Simulation summary

KAgHgBr$_6$ (P1, No. 1)
functional: DFT-HSE06
theoretical smallest direct band-gap energy E$_g$,dir: 2.65 eV
theoretical electronic band gap E$_g$ with SOC included: 2.52 eV
theoretical minimum direct band gap with spin-orbit coupling: 2.57 eV

LiInSnF6 (No. 163)
functional: DFT-HSE06
theoretical smallest direct band-gap energy E$_g$,dir: 4.75 eV
theoretical electronic band gap E$_g$ with SOC included: 4.40 eV
theoretical minimum direct band gap with spin-orbit coupling: 4.73 eV

CsTl$_3$U$_2$Te$_6$ (C2/m, No. 12)
functional: r²SCAN+rVV10
theoretical smallest direct band-gap energy E$_g$,dir: 0.61 eV
theoretical electronic band gap E$_g$ with SOC included: 0.30 eV

Cs$_2$PbCl$_2$F$_2$ (I4/mmm, No. 139)
functional: DFT-HSE06
theoretical smallest direct band-gap energy E$_g$,dir: 4.36 eV
theoretical electronic band gap E$_g$ with SOC included: 3.52 eV
theoretical minimum direct band gap with spin-orbit coupling: 3.52 eV

KCrP$_2$Se$_5$S$_2$ (C2, No. 5)
functional: DFT-HSE06
theoretical smallest direct band-gap energy E$_g$,dir: 2.60 eV

K2SiCl6 (Fm-3m)
functional: DFT-HSE06
theoretical smallest direct band-gap energy E$_g$,dir: 4.30 eV
theoretical electronic band gap E$_g$ with SOC included: 4.27 eV

KSrAsO$_4$ (P2$_1$2$_1$2$_1$, No. 19)
functional: DFT-HSE06
theoretical smallest direct band-gap energy E$_g$,dir: 6.01 eV
theoretical electronic band gap E$_g$ with SOC included: 6.00 eV

K2UMoO6(IO3)2 (P2_1/c, No. 14)
functional: DFT-HSE06
theoretical smallest direct band-gap energy E$_g$,dir: 3.88 eV
theoretical electronic band gap E$_g$ with SOC included: 3.66 eV

MgZnSnF$_6$ (P312, No. 149)
functional: DFT-HSE06
theoretical smallest direct band-gap energy E$_g$,dir: 5.27 eV
theoretical electronic band gap E$_g$ with SOC included: 4.93 eV
theoretical minimum direct band gap with spin-orbit coupling: 5.23 eV

GdErO$_2$Br$_2$ (P4mm, No. 99)
functional: DFT-HSE06
remark: 4f levels left out
theoretical smallest direct band-gap energy E$_g$,dir: 5.50 eV

RbHgMnBr$_5$ (C2/c, No. 15)
functional: DFT-HSE06
theoretical smallest direct band-gap energy E$_g$,dir: 2.49 eV
theoretical electronic band gap E$_g$ with SOC included: 2.46 eV

K2TiI2Cl4 (I4/mmm)
functional: r²SCAN+rVV10
theoretical smallest direct band-gap energy E$_g$,dir: 1.65 eV
theoretical electronic band gap E$_g$ with SOC included: 1.46 eV

Mn3SnO8 (R-3m)
functional: DFT-HSE06
theoretical smallest direct band-gap energy E$_g$,dir: 3.60 eV
theoretical electronic band gap E$_g$ with SOC included: 3.58 eV

AcFeIO$_6$ (P312, No. 149)
functional: DFT-HSE06
theoretical smallest direct band-gap energy E$_g$,dir: 1.47 eV
theoretical electronic band gap E$_g$ with SOC included: 1.13 eV

TlPbBr$_3$ (R3c, No. 161)
functional: DFT-HSE06
theoretical smallest direct band-gap energy E$_g$,dir: 3.38 eV
theoretical electronic band gap E$_g$ with SOC included: 2.20 eV
theoretical minimum direct band gap with spin-orbit coupling: 2.22 eV

NaGaCl$_3$ (P2$_1$/c, No. 14)
functional: r²SCAN+rVV10
theoretical smallest direct band-gap energy E$_g$,dir: 4.53 eV

SrSiF$_6$ (strontium silicofluoride) (R$\bar{3}$m, No. 166)
functional: GW (G₀W₀@r²SCAN)
theoretical smallest direct band-gap energy E$_g$,dir: 12.84 eV
quasi-particle pole strength at the valence band top: 0.83
quasi-particle pole strength at the conduction band bottom: 0.90
theoretical electronic band gap E$_g$ with SOC included: 12.84 eV
theoretical minimum direct band gap with spin-orbit coupling: 12.84 eV

SmTbGeCl$_2$ (P3m1, No. 156)
functional: r²SCAN+rVV10
remark: 4f levels left out
theoretical smallest direct band-gap energy E$_g$,dir: 0.59 eV

Cs3HIF (P21/m)
functional: DFT-HSE06
theoretical smallest direct band-gap energy E$_g$,dir: 4.19 eV
theoretical electronic band gap E$_g$ with SOC included: 4.10 eV
theoretical minimum direct band gap with spin-orbit coupling: 4.18 eV

GaCl$_2$ (digallium tetrachloride) (Pnna, No. 52)
functional: DFT-HSE06
theoretical smallest direct band-gap energy E$_g$,dir: 4.55 eV
theoretical electronic band gap E$_g$ with SOC included: 4.54 eV

LiZnInF$_6$ (P4$_2$nm, No. 102)
functional: DFT-HSE06
theoretical smallest direct band-gap energy E$_g$,dir: 6.81 eV
theoretical electronic band gap E$_g$ with SOC included: 6.53 eV

BiFeO$_3$ (bismuth iron oxide) (C2/m, No. 12)
functional: DFT-HSE06
theoretical smallest direct band-gap energy E$_g$,dir: 3.33 eV
theoretical electronic band gap E$_g$ with SOC included: 3.17 eV

Ag3AsS3 (R3c)
functional: DFT-HSE06
theoretical smallest direct band-gap energy E$_g$,dir: 2.47 eV
theoretical electronic band gap E$_g$ with SOC included: 1.89 eV
measured: smallest direct gap 2.17 eV (optical absorption), band gap 2.0 eV (approximate)

Mn2CrO4 (P-1)
functional: DFT-HSE06
theoretical smallest direct band-gap energy E$_g$,dir: 2.31 eV

C$_3$H$_9$Li$_2$NO$_7$S (P$\bar{1}$, No. 2)
functional: DFT-HSE06
theoretical smallest direct band-gap energy E$_g$,dir: 7.24 eV
theoretical electronic band gap E$_g$ with SOC included: 7.20 eV

BaEuMgSb$_2$ (Cmc2$_1$, No. 36)
functional: DFT-HSE06
theoretical smallest direct band-gap energy E$_g$,dir: 0.57 eV

ZrSnCl$_6$ (P$\bar{3}$1c, No. 163)
functional: DFT-HSE06
theoretical smallest direct band-gap energy E$_g$,dir: 3.60 eV
theoretical electronic band gap E$_g$ with SOC included: 3.54 eV
theoretical minimum direct band gap with spin-orbit coupling: 3.57 eV

pyrite-type GeN$_2$
functional: DFT-HSE06
theoretical smallest direct band-gap energy E$_g$,dir: 4.38 eV
theoretical electronic band gap E$_g$ with SOC included: 3.86 eV

K$_2$IrBr$_2$F$_4$ (C2/m, No. 12)
functional: DFT-HSE06
theoretical smallest direct band-gap energy E$_g$,dir: 1.81 eV

sulvanite copper niobium selenide
functional: DFT-HSE06
theoretical smallest direct band-gap energy E$_g$,dir: 2.74 eV
theoretical electronic band gap E$_g$ with SOC included: 2.18 eV
measured: smallest direct gap 2.45 eV (powder, optical absorption), band gap 2.17 eV (powder, diffuse reflectance edge)

C$_4$H$_6$NiS$_6$ (P2$_1$/c, No. 14)
functional: DFT-HSE06
theoretical smallest direct band-gap energy E$_g$,dir: 1.95 eV
theoretical electronic band gap E$_g$ with SOC included: 1.94 eV

BaAg2ZrS4 (I222)
functional: DFT-HSE06
theoretical smallest direct band-gap energy E$_g$,dir: 1.87 eV
theoretical electronic band gap E$_g$ with SOC included: 1.59 eV